Formula & Symmetry & System & experiment & Theory & Volume [A^3/atom] \\
\hline
intermetallic CaPdSn$_2$ & #63 & - & - & PET-OMat-S (machine-learned potential) & 25 \\
C$_6$H$_{14}$F$_2$N$_2$O$_{10}$Sn$_2$ & #2 & under 3 GPa & C6H14F2N2O10Sn2 (P-1) at ambient pressure: volume 9.83 Å³/atom (diffraction) & rVV10 & 9 \\
intermetallic ZrRuCoAl & #216 & - & - & r2SCAN-L & 15 \\
zirconium cobalt nickel germanide (Zr$_2$CoNi$_3$Ge$_3$) & #38 & (001) in-plane biaxial strain of +2% & - & r2SCAN+SOC & 15 \\
L10 CuAu & - & - & volume 14.39 Å³/atom (diffraction) & r2SCAN+SOC & 14 \\
C$_{10}$H$_6$Br$_2$AgI$_4$N$_2$ & #2 & - & - & LDA & 17 \\
C$_{22}$H$_{32}$S$_4$ & #2 & - & volume 9.39 Å³/atom (293 K, diffraction) & r2SCAN+D3(BJ) & 9 \\
TlIF$_6$ & #166 & - & - & MS2 & 19 \\
intermetallic Ca$_2$Pt$_2$In & #15 & (100) in-plane biaxial strain of +1.5% & - & PBEsol & 22 \\
intermetallic TiNbRu$_2$Co$_2$ & #44 & - & - & PBEsol & 14 \\
CsRb2RhO4 & I-4m2 & -2% uniaxial strain along [001] & - & PBEsol & 20 \\
lead hafnium zirconium oxide (PbHf$_2$ZrO$_7$) & #11 & - & - & PBEsol & 14 \\
cubic TiBaO$_3$ & #221 & - & volume 13.61 Å³/atom (diffraction) & OFR2 & 13 \\
lithium magnesium chloride (Li$_2$MgCl$_4$) & #65 & - & - & PET-OMat-S (machine-learned potential) & 20 \\
tantalum platinum selenide (TaPtSe$_4$) & #164 & ordering with P$\bar{3}$m1 symmetry, 50% of pairs unlike & - & r2SCAN+D3(BJ) & 23 \\
magnesium zirconium fluoride (MgZrF$_6$) & #123 & (001) in-plane biaxial strain of +2.4% & - & PBEsol & 17 \\
Al$_3$SbAs$_2$ & #164 & - & - & PET-OMAD-S (machine-learned potential) & 20 \\
C$_8$H$_6$N$_2$O$_2$Se$_4$ & #2 & - & - & rVV10 & 13 \\
intermetallic Ta$_2$Ni$_3$ & #129 & (001) in-plane biaxial strain of -1% & - & SevenNet-l3i5 (machine-learned potential) & 14 \\
PbGaZn$_4$Ag$_2$Ba$_2$ & #5 & -2.4% [010] uniaxial strain & - & SOGGA & 23 \\
intermetallic YHf$_2$Al$_4$ & #139 & (001) in-plane biaxial strain of +1.6% & - & PBEsol & 20 \\
TiB3 & R-3m & - & - & rMS-RPBEl & 9 \\
TaPd6Zn & P4/mmm & at 3 GPa & - & HSE06 & 15 \\
cesium gold germanide (Cs$_3$AuGe$_4$) & #59 & (001) in-plane biaxial strain of +2.4% & unstrained Cs3AuGe4 (Pmmn): volume 35.69 Å³/atom (diffraction) & MACE-MPA-0+D3(BJ) (machine-learned potential) & 37 \\